At the DFT-PBE level, a (11-20) surface slab of ordered Cd0.5Zn0.5S (around 8 Å in thickness, indices relative to the ordered structure's axes) shows an IP of 6.12 eV. At the DFT-PBEsol level, an orthorhombic HfSnO4(0 1 0) slab (Cmmm, orthorhombic) (13.8 Å thin film) shows a conduction band minimum below the vacuum level of 5.72 eV. According to DFT (r2SCAN), a monoclinic ordered Sb2Se1.5Te1.5(0 1 0) slab (C2/m, monoclinic) (6.2 Å thin film) (remark: doubtful: it includes the strain energy of another functional's geometry) has a surface energy of 0.43 J/m2. At the DFT (LDA) level, a two-dimensional (2D) nanosheet of 1T-TiSSe (layer count 1) shows a ΔHf of -1.26 eV per atom. At the AM05 level, a B20 manganese silicide(0 0 1) slab (P213, cubic) (6.7 Å thin film) shows a work function of 4.15 eV. According to DFT (r2SCAN), a two-dimensional (2D) nanosheet of TaPtS4 (remark: doubtful: the cell and its end members may not have kept one structure) has a mixing enthalpy ΔH_mix with respect to TaS2 and PtS2 in the same 2D structure of 115.6 meV per atom. At the DFT-PBE level, a (110) surface slab of elemental lithium (thickness t ≈ 7 Å) shows a near-Fermi-level density of states (DOS, window half-width ≈ 0.2 eV) of 0.528 states/eV per atom. In the lab, LiPS3 (C2/m) shows a = 11.116, b = 7.007, c = 6.525 Å (powder diffraction, on the paper's own axes). According to DFT-PBE, monoclinic LiPS3 (C2/m, monoclinic) has a lattice parameter a of 11.29 angstrom, a unit-cell edge length b of 7.169 angstrom and a c of 6.756 angstrom. At the rVV10 level, trigonal Hf3Zr2TiC3N3 (P31m, trigonal) (remark: doubtful: it includes the strain energy of another functional's geometry) shows an alloy formation enthalpy from the P3m1 parent compounds HfZrCN and HfTiCN of 10.74 meV per atom. In experiments on bulk LaRhGe3 (I4mm), the band gap is 0 eV (a metal, no gap). According to DFT (r2SCAN), the (100) surface of LaRhGe3 (I4mm) (6.7 Å film) has a calculated band gap of 0.00 eV. At the DFT (r2SCAN) level, an orthorhombic NbVO5(1 0 0) slab (Pmn21, orthorhombic) (3.7 Å thin film) shows an IP of 7.37 eV. According to DFT-PBE, the (100) surface of Si2CGe (Pmn21) (6.7 Å film) has a calculated direct gap Eg,dir of 0.807 eV. According to DFT (LDA), an orthorhombic PtNiGeSi(1 0 0) slab (Pmn21, orthorhombic) (5.3 Å thin film) (remark: doubtful: it includes the strain energy of another functional's geometry) has a surface energy of 1.92 J/m2. According to PBEsol+D3(BJ), the (010) surface of SnSi2N4 (P21/m) (4.6 Å film) has an IP of 5.67 eV. According to PET-OMat-S (machine-learned potential), trigonal ordered In0.5Ga0.5Sb (P3m1, trigonal) has an atomic volume of 33.4 Å3/atom. At the PET-OMat-S (machine-learned potential) level, a monoclinic NbCr3C4(1 0 0) slab (C2/m, monoclinic) (4.8 Å thin film) shows a surface energy of 2.21 J/m2. At the vdW-DF-C09 level, a trigonal InGaNSb(11-20) slab (P3m1, trigonal) (5.8 Å thin film) (remark: doubtful) shows a near-Fermi-level density of states (DOS, window half-width ≈ 0.2 eV) of 0.077 states/eV per atom. According to DFT (LDA), monoclinic ordered GeS0.5Se0.25Te0.25 (Pm, monoclinic) has a directional harmonic mean hole mass ⟨1/mh*⟩⁻¹ of 0.431 m₀. According to r²SCANh, the neutral H_{i} defect in monoclinic Li5SbO5 (C2/m, monoclinic) (44-atom supercell) has a calculated largest energy gap near the Fermi level of 3.503 eV and a calculated energy of the lowest unoccupied state relative to the highest occupied state of 0.000 eV. According to HSE06@PBE, the neutral V_{Se} defect (site 2 of 3) in monoclinic ordered W0.25Mo0.75S1.25Se0.75 (Cm, monoclinic) (24-atom supercell) has a calculated largest energy gap near the Fermi level of 0.777 eV and a calculated energy of the lowest unoccupied state relative to the highest occupied state of 0.777 eV. According to DFT (r2SCAN), the (111) surface of Pt3Hg (Pm-3m) (9.2 Å film) has a near-Fermi-level density of states (DOS, window half-width ≈ 0.2 eV) of 1.019 states/eV per atom. According to PBE+D3(BJ), a monoclinic GeSiAs2O(0 1 0) slab (Cc, monoclinic) (12.7 Å thin film) (remark: doubtful: it includes the strain energy of another functional's geometry) has a surface energy of 0.51 J/m2. At the DFT-PBE level, the In_{Zr} defect in monoclinic ordered Hf0.5Zr0.5S2 (P21/m, monoclinic) (sublattice concentration 1/4) (remark: doubtful: it includes the strain energy of another functional's geometry) shows a substitutional energy of 4.67 eV. According to DFT (r2SCAN), an α-elemental iron(0 0 1) slab (5.7 Å thin film) has a near-Fermi-level density of states (DOS, window half-width ≈ 0.2 eV) of 0.991 states/eV per atom, a spin polarisation near the Fermi level of -71.26 % and a max. atomic spin moment ms of 3.175 μB. At the DFT-PBEsol level, a tetragonal MnGaGe(1 0 0) slab (P4/nmm, tetragonal) (9.9 Å thin film) shows a magnetization M of 0.81 μ_B/atom. According to revPBE+D3(BJ), monoclinic ordered InTe0.5Se0.25S0.25 (Pm, monoclinic) has an average electron effective mass of 0.12 m₀. As measured, bulk ZrSe3 (ZrSe3 type, P21/m) has an optical gap of 1.2 eV (optical absorption). According to rev-vdW-DF2, a two-dimensional (2D) nanosheet of monoclinic zirconium triselenide (P21/m, monoclinic) (layer count 1) has a calculated band gap of 0.33 eV. At the PET-OMat-S (machine-learned potential) level, CrAu4 (I4/m) shows a ΔHf of 0.00 eV per atom. At the PET-MAD-S 1.6 (machine-learned potential) level, the neutral H_{i} defect in hexagonal ordered W0.5Mo0.5N (P63/mmc, hexagonal) (vs. pure elements, 32 atoms/cell) shows a defect formation energy of 1.67 eV. At the DFT (r2SCAN) level, TaVN2 (P3m1) shows a near-Fermi-level density of states (DOS, window half-width ≈ 0.4 eV) of 0.432 states/eV per atom. According to DFT (r2SCAN), a wurtzite lithium chloride(10-10) slab (10.2 Å thin film) has a conduction band minimum below the vacuum level of 1.35 eV. As measured, ScN (Fm-3m) has a volume of 11.39 Å³/atom (diffraction). According to DFT-PBE, B1 scandium(III) nitride has an atomic volume of 11.5 Å3/atom.